Ge2SiC (P3m1) by HSE06 -> volume 16.1 Å³ per atom
YHfAs (P4/nmm, No. 129) by optB86b-vdW -> volume 21.7 Å³ per atom
VCo5 (Cmmm, No. 65) by r2SCAN (remark: doubtful) -> volume 11.0 Å³ per atom
InGa2AlP4 (P-4m2, No. 115), biaxial ε∥ = -0.5%, (001) plane by TM -> volume 21.3 Å³ per atom
TiCoPtAl (I-4m2, No. 119) by r2SCAN -> volume 13.6 Å³ per atom
zinc telluride (ZnTe) by PET-OMAD-S (machine-learned potential) -> volume 28.0 Å³ per atom [experimental value: volume = 28.22 Å³/atom (diffraction)]
Ruddlesden-Popper barium orthostannate, biaxial ε∥ = +1.6%, (001) plane by PET-OMat-S (machine-learned potential) -> volume 17.5 Å³ per atom [experimental value: unstrained Ba2SnO4 (I4/mmm): volume = 16.17 Å³/atom (diffraction)]
PtAlF6 (C2/m, No. 12) by rVV10 -> volume 12.6 Å³ per atom
Ga4PAsSb2 (Pmm2, No. 25) by PBEsol -> volume 24.8 Å³ per atom
Ti5Mo (P-3m1, No. 164) by LDA -> volume 15.5 Å³ per atom
CrAgSe4 (P2/m) by MACE-MPA-0 (machine-learned potential) -> volume 23.7 Å³ per atom
ScZn3 (P6_3/mmc, No. 194) by r2SCAN -> volume 16.1 Å³ per atom
ordered Sr0.25Ca0.75S (P4/mmm, No. 123) by HSE06 -> volume 24.4 Å³ per atom
Ge2P3N (P2_1, No. 4) by PET-OMAD-S (machine-learned potential) -> volume 16.1 Å³ per atom
VCr (Pm-3m, No. 221) by r²SCAN+rVV10 -> volume 12.1 Å³ per atom
Cd3SSe2 (P3m1) by PET-OMat-S (machine-learned potential) -> volume 28.6 Å³ per atom